Calculated properties

compound  symmetry  experiment  functional  volume [Å^3/atom]
Fe2Co3Ca2O10  No. 1  -  PBE+U  11.7
AuCo3N  No. 221  -  GGA-PBE  11.3
AlMn2SbO6  No. 146  -  r²SCAN+U  11.0
InPb2CsO6  No. 63  -  r²SCAN+rVV10  20.3
VMnNi6  P4/mmm  -  r²SCAN+rVV10  10.9
IrSc2Y  No. 62  -  r²SCAN  23.2
cesium hexachloroantimonate(V) (CsSbCl6)  No. 148  -  GGA-PBE  34.8
lead bismuth oxybromide (PbBiO2Br)  No. 63  -  r²SCAN+rVV10  20.3
Mn2ZnLiSe4  No. 82  -  GGA-PBE  23.8
Ni3Na2S4  No. 69  -  r²SCAN  18.1
Ruddlesden-Popper FeSr2O4  -  -  r²SCAN+rVV10  12.9
Ho5O5Br3Cl2  P4/n  -  r²SCAN+rVV10  20.5
CaCu2S2  P-3m1  -  HSEsol  16.8
AuAgCs2Cl6  No. 139  volume = 29.98 Å³/atom (diffraction)  r²SCAN  29.7
MnNiSr2O6  No. 166  -  r²SCAN  11.4
tellurium trioxide (TeO3)  No. 167  volume = 11.35 Å³/atom (diffraction)  r²SCAN+D4  11.4